GGA-PBEsol predicts that Al2SnS (I-42d, No. 122) (remark: without LO-TO splitting) has a highest zone-center phonon of 340 cm⁻¹. r²SCAN predicts that half-Heusler MgPtSb (F-43m) (+1% biaxial strain in the (110) plane, other dimensions held) (remark: without LO-TO splitting) has a highest zone-center phonon of 232 cm⁻¹. GGA-PBEsol gives Ca2V2O7 (C2/m, No. 12) (remark: without LO-TO splitting) a highest zone-center phonon of 921 cm⁻¹. MACE-MPA-0 (machine-learned potential) predicts that BaRh2O6 (P-31m, No. 162) (remark: without LO-TO splitting) has a highest zone-center phonon of 578 cm⁻¹. r²SCAN+D3(BJ) predicts that WMo3Se8 (P-6m2) (+1.5% uniaxial strain along [11-20]) (remark: without LO-TO splitting) has a highest zone-center phonon of 355 cm⁻¹. GGA-PBEsol predicts that SrPtGe2 (R-3m) (remark: without LO-TO splitting) has a highest zone-center phonon of 191 cm⁻¹. GGA-PBEsol gives TiZn2Si (P4/mmm, No. 123) (-1% biaxial strain in the (001) plane) (remark: without LO-TO splitting) a highest zone-center phonon of 357 cm⁻¹. PET-MAD-S 1.6 (machine-learned potential) predicts that La2Y2PSbBi2 (P2/m) (-2.4% biaxial strain in the (100) plane) (remark: without LO-TO splitting) has a highest zone-center phonon of 225 cm⁻¹. GGA-PBEsol gives Ir5RhSi4 (C2/m) (+3.6% biaxial strain in the (001) plane, other dimensions held) (remark: without LO-TO splitting) a highest zone-center phonon of 421 cm⁻¹. GGA-PBEsol predicts that zinc-blende InP (F-43m) (+5.4% shear strain between [001] and [110]) (remark: without LO-TO splitting) has a highest zone-center phonon of 299 cm⁻¹. Measurements on InP (F-43m) find a highest zone-centre phonon of 304 cm⁻¹ (at room temperature, by Raman scattering, on a single crystal). GGA-PBEsol predicts that PbZnSnS3 (P3m1, No. 156) (remark: without LO-TO splitting) has a highest zone-center phonon of 253 cm⁻¹. r²SCAN predicts that SnZrBr6 (R-3, No. 148) (remark: without LO-TO splitting) has a highest zone-center phonon of 198 cm⁻¹. SevenNet-0 (machine-learned potential) predicts that InSeF (P6_3mc, No. 186) (remark: without LO-TO splitting) has a highest zone-center phonon of 259 cm⁻¹. PET-OMat-S (machine-learned potential) predicts that In4AlAs5 (I-4) (remark: without LO-TO splitting) has a highest zone-center phonon of 317 cm⁻¹. optB88-vdW predicts that Ba2HFI2 (P-4m2, No. 115) (remark: without LO-TO splitting) has a highest zone-center phonon of 783 cm⁻¹. HISS predicts that BaMg3La2 (P4/mmm, No. 123) (remark: without LO-TO splitting) has a highest zone-center phonon of 198 cm⁻¹.